Computed values

Task: estimate the r²SCAN result for MnRh2Zn [Fm-3m].
Answer: volume 13.5 Å³/atom

Task: estimate the HSEsol result for monoclinic KAgMgSnO4 [P2_1/c].
Answer: volume 13.0 Å³/atom

Task: estimate the r2SCAN+rVV10 result for Ag2Nb2MoO8F2 [Aem2].
Answer: density 6.00 g/cm³, energy above competing phases 49 meV/atom and cohesive energy 5.59 eV/atom

Q: What does r²SCAN give for monoclinic NbB3O7 [Cm]?
A: The formation energy is -2.55 eV/atom.

Task: estimate the r2SCANh result for triclinic Ag16BiAl7B8Se32 [P1].
Answer: volume 22.1 Å³/atom

Task: estimate the r²SCAN result for rhombohedral Ba2Ac6N7 [R-3m].
Answer: formation energy -1.15 eV/atom

Task: estimate the r²SCAN result for cubic HoPd2Pb [Fm-3m].
Answer: density 12.32 g/cm³, energy above competing phases 17 meV/atom and states at Fermi level 0.45 per eV per atom

Q: What does r²SCAN give for hexagonal CaOs2 [P6_3/mmc]?
A: The formation energy is 0.06 eV/atom.

Task: estimate the r2SCAN+rVV10 result for a (110) slab of orthorhombic Na2SbOF5 [Pmn2_1].
Answer: surface energy 0.42 J/m2

Q: What does r2SCAN+rVV10 give for monoclinic Hg3Cd8TcTe8Se4 [Cm]?
A: The volume is 32.5 Å³/atom.

Q: What does HSE give for TaS2Cl2 [Fddd]?
A: The calculated band gap is 2.29 eV.

Q: What does r²SCAN give for the (011) surface of MnP-type NiSi [Pnma] (slab: large)?
A: The adsorption energy of H by r2SCAN is -0.78 eV, the adsorption energy of S by r2SCAN is -1.32 eV and the adsorption energy of H less that of S by r2SCAN is 0.54 eV.

Q: What does r²SCAN give for orthorhombic Tc3Si [Immm]?
A: The magnetic moment is 0.00 μB/atom.

Q: What does r²SCAN give for rhombohedral Ti13C12 [R-3]?
A: The volume is 10.6 Å³/atom.

Q: What does r2SCAN+U give for triclinic Nb7V8SiO32 [P1]?
A: The calculated band gap is 0.52 eV.

Q: What does HSE give for orthorhombic NaLa4AgO8 [Pmna]?
A: The calculated least direct gap is 2.84 eV and the calculated band gap with spin-orbit coupling is 2.68 eV.

Task: estimate the HSE result for triclinic LiMg2ZnInO5 [P1].
Answer: calculated band gap 3.56 eV

Q: What does r²SCAN give for rhombohedral In2Hf7N8 [R-3m]?
A: The formation energy is -1.62 eV/atom.

Q: What does r²SCAN give for ReCu3As2Se2 [Cmm2]?
A: The shear modulus is 27 GPa and the Young's modulus is 68 GPa.

Task: estimate the r²SCAN result for Ba3SiO5 [I4/mcm].
Answer: formation energy -3.16 eV/atom

Task: estimate the r2SCAN+rVV10 result for a (010) slab of monoclinic Na7Mg8CdOF23 [Pm] (different surface termination).
Answer: surface energy 0.86 J/m2

Task: estimate the r²SCAN result for triclinic SrCaYBiO6 [P-1].
Answer: shear modulus 68 GPa and Young's modulus 175 GPa

Task: estimate the r²SCAN result for W2Fe7Ga3 [Immm].
Answer: magnetic moment 0.00 μB/atom

Task: estimate the r²SCAN result for orthorhombic Sn4Os3O14 [Pmn2_1].
Answer: largest atomic moment 0.64 μB, magnetisation 0.00 T, size of the spin polarisation at Fermi level 0.00 % and lead of parallel spins over the best other order -53 meV per magnetic atom

Task: estimate the r2SCAN+rVV10 result for orthorhombic RbAgHfTe3 [Cmcm].
Answer: bulk modulus 30 GPa

Q: What does r²SCAN give for orthorhombic Zn6In2AlAs3Se6 [Imm2]?
A: The density is 5.16 g/cm³ and the cohesive energy is 2.97 eV/atom.

Task: estimate the GGA-PBEsol result for trigonal BaHf2N3 [P-3m1].
Answer: shear modulus 124 GPa and Young's modulus 302 GPa

Q: What does RPBE against the same mixture relaxed again give for hexagonal TiW4C5 [P6_3/mmc] (compare: mixture)?
A: The energy in RPBE above the mixture of its competing phases is -3 meV per atom.

Q: What does r²SCAN give for monoclinic Hf2SbN2 [C2/m]?
A: The formation energy is -1.43 eV/atom.

As measured, SmAlO3 (Pnma) has a volume of 10.46 Å³/atom (diffraction).
Q: What does r²SCAN give for rhombohedral SmAlO3?
A: The volume is 10.4 Å³/atom.

Task: estimate the r2SCAN+rVV10 result for a (0001) slab of rhombohedral CuGe6Te7 [R3].
Answer: surface energy 0.30 J/m2

Task: estimate the r²SCAN result for hexagonal GeSi2N4 [P6_3/m].
Answer: bulk modulus 234 GPa